Simulation summary

According to r²SCAN+rVV10, tantalum monochloride in P6_3, hexagonal (NM calculation) has a V/N of 27 Å^3/atom. At the r2SCAN meta-GGA level, palladium dioxide in Pnnm, orthorhombic shows a V/N of 10 Å^3/atom. According to r²SCAN+rVV10, NH4FeBr3 in P1, triclinic has a V/N of 16 Å^3/atom. At the r²SCAN+U, with Eu²⁺ and U = 5 eV level, Eu(OH)Cl in P3m1, trigonal shows a r2SCAN+U energy of the lowest unoccupied 4f state of 13.2 eV and an energy position of the topmost occupied 4f state from r²SCAN+U of 2.7 eV. According to r²SCAN+rVV10, Ta3Te2Cl5 in P-1, triclinic has a magnetic moment of 0.0 μB/atom. At the a test of r²SCAN+U's magnetic order (no splitting calculated) level, SrCrF4 in I4/mcm, tetragonal shows an average altermagnetic spin splitting (HSE06) of 0.000 eV. At the HSE06 hybrid DFT level, rubidium fluoride in Pm-3m, cubic shows a calculated band gap E_g of 8.6 eV. In the lab, RbF (NaCl structure, Fm-3m) shows a band gap of 10.3 eV. At the r²SCAN+rVV10 level, BaAu2SnSe4 in I222, orthorhombic shows a formation energy per atom of -0.8 eV per atom. According to r2SCAN meta-GGA, Ca2La3Pb3 in P6_3/mcm, hexagonal has a calculated band gap E_g of 0.0 eV. At the r2SCAN meta-GGA level, CuB9N9I in P-6 shows a magnetic moment of 0.0 μB/atom. At the PET-MAD, on a structure that it relaxed and DFT didn't level, a (100) slab of Y2RuGa6 in Fm-3m, cubic shows an E_ads(H) (MLIP relaxation and energy) of -0.55 eV, an energy of adsorption of CO from a machine-learning force field (MLFF) at the MLFF-relaxed geometry of -2.00 eV and a difference in adsorption energies (H minus CO) from geometry optimisation with a machine-learned force field of 1.45 eV. At the r2SCAN meta-GGA level, Sc5Sn3 in P6_3/mcm, hexagonal shows a V/N of 23 Å^3/atom. When it is measured, the volume is 22.85 Å³/atom (diffraction).